Simulation summary

formula & space group & system & functional & remark & result & experiment \\
\hline
Ga₄PAsSb₂ & Amm2, orthorhombic & under 1.5 GPa pressure & HSE06 & - & computed E_gap 0.8 eV & - \\
Fe₁₀CoPd & C2/m, monoclinic & +1% strain applied along the [010] axis & r²SCAN+rVV10 & - & DOS near E_F (about ±0.4 eV) 0.538 states/eV per atom; spin polarisation near the Fermi level -52.26 %; highest spin moment of any atom 3.025 Bohr magnetons & - \\
C₁₁H₂₄Cl₆Tl₂Te₂ & P-1, triclinic & - & DD-RSH-CAM & - & computed E_gap 5.0 eV & - \\
BaVO₃ & P2₁/m, monoclinic & - & PBEsol & - & Debye temperature Θ_D from the average sound velocity 342.9 K & - \\
LaTaSbO6 & P312 & - & vdW-DF-C09 & doubtful: it includes the strain energy of another functional's geometry & formation energy per atom -2.6 eV/atom & - \\
Ba₂MgWO₆ & P4/mmm, tetragonal & ordered, space group P4/mmm, 33% unlike pairs & optB86b-vdW & doubtful: it includes the strain energy of another functional's geometry & configurational energy (Fm-3m ordering taken as zero) 196.2 meV per atom & - \\
Sr₂AlTaO₆ & P4/mmm, tetragonal & initial space group P4/mmm, form 2 & LDA & doubtful: it includes the strain energy of another functional's geometry & energy relative to the P4/mmm (form 1) phase 9.91 meV per atom & - \\
δ′-Ti₂N & - & +2.4% strain along the [001] axis, no transverse cell relaxation & rSCAN & - & DOS near E_F (about ±0.2 eV) 0.408 states/eV per atom & - \\
Ir4SiGe & Pmn21 & - & r2SCAN & - & formation energy per atom -0.3 eV/atom & - \\
B20 CoSi & P2₁3, cubic & +1% strain applied along the [111] axis & LDA & - & elastic strain energy 1.038 meV per atom; σ_uniaxial (tensile > 0) 3.343 GPa & - \\
Ga3Al2P4Sb & Imm2 & +1.5% biaxial strain in the (001) plane & HSE06 & - & cell length a 4.020 Å; unit-cell edge length b 4.023 Å; unit-cell parameter c 27.63 Å; density 3.782 g/cm³; ⟨d_NN⟩ 2.420 Å; minimum distance from Ga to its nearest neighbors 2.403 Å & - \\
CCl₄ & Cmc2₁, orthorhombic & - & rev-vdW-DF2 & - & volume 26 Å^3/atom & - \\
Ta₂Sn₂S₇Se & P3m1, trigonal & - & rVV10 & - & formation energy per atom -0.7 eV/atom & - \\
4H-Ag & - & -1% strain applied along the [0001] axis & AM05 & - & computed E_gap 0.0 eV & unstrained Ag (Fm-3m): band gap 0 eV (a metal, no gap) \\
La2WO6 & Pmn21 & -0.75% biaxial strain in the (001) plane & HSE06 & - & computed E_gap 4.4 eV & - \\
PbSnMgTe₃ & C2/m, monoclinic & ordered, space group C2, 57% unlike pairs & mBJ & doubtful: a label or description may not fit the structure that was computed & optical transition energy (median) 2.623 eV & - \\